silicon ditelluride (space group No. 140), at 1.5 GPa
functional: r2SCAN
lattice constant a: 6.570 Å
lattice constant c: 7.213 Å
density: 6.044 g/cm³
mean distance to the nearest neighbour: 2.918 Å
shortest distance from Si to its first shell of neighbours: 3.076 Å
longest distance from Si to its first shell of neighbours: 3.076 Å
measured: SiTe2 (phase not stated) at ambient pressure: density 4.39 g/cm³

B4In2PSb5 (space group No. 156), under biaxial strain of +1.5% in the (0001) plane, other dimensions fixed
functional: r²SCAN+rVV10
mean distance to the nearest neighbour: 2.315 Å
shortest distance from B to its first shell of neighbours: 2.110 Å
longest distance from B to its first shell of neighbours: 2.355 Å

FeGa2Hf (space group No. 63)
functional: HSE06
remark: doubtful
volume: 16.2 Å³ per atom
measured: FeGa2Hf (Pnma): volume 15.50 Å³/atom (diffraction)

Co4CuNi (space group No. 174)
functional: LDA
volume: 10.2 Å³ per atom

Cu5Al4 (space group I4/mmm)
functional: LDA
remark: doubtful: it includes the strain energy of another functional's geometry
formation energy: -0.16 eV per atom

Ba2ScBiSn2O9 (space group Cmmm), on the lattice of Ba2ScBiPb2O9
functional: r2SCAN
mean distance to the nearest neighbour: 2.243 Å
mean distance from the Sn site to its 6 nearest neighbours: 2.103 Å

tungsten mononitride (space group No. 194)
functional: r2SCAN
lattice constant a: 2.817 Å
lattice constant c: 11.79 Å
density: 16.21 g/cm³
mean distance to the nearest neighbour: 2.188 Å
measured: WN (hexagonal, P-6m2): density 15940 kg/m³

silicon disulfide (space group No. 140)
functional: rev-vdW-DF2
volume: 26.1 Å³ per atom
measured: SiS2 (I-42d): volume 21.34 Å³/atom (diffraction)

AlAuSi2V4 (space group No. 187)
functional: LDA
density of states within about 0.2 eV of the Fermi level: 0.759 states/eV per atom

CrAg5P (space group P4/mmm)
functional: PBEsol+DMFT
remark: not the ground state
largest lasting moment of a d shell in the paramagnet: 4.655 μB
largest instantaneous moment of a d shell: 4.694 μB

Mg3InN3 (space group P63/mmc)
functional: PET-OMat-S (machine-learned potential)
lowest optical phonon at the zone centre (negative if imaginary): 40.05 cm⁻¹

Cs2InBr4Cl (space group I4mm)
functional: CAM-B3LYP
calculated band gap: 6.53 eV

Al2C3MgNb6 (space group No. 9)
functional: r²SCAN+D3(BJ)
formation energy: -0.53 eV per atom

HCl (space group Pnma)
functional: TASK
mean electron effective mass: 1.11 electron masses

CdN2Zr (space group No. 141)
functional: r2SCAN
volume: 13.0 Å³ per atom

NaO6SbSc2 (space group No. 146), cell parameters taken from NaSc2BiO6
functional: PBEsol
remark: doubtful
hole mass (harmonic mean over directions): 6.848 m_e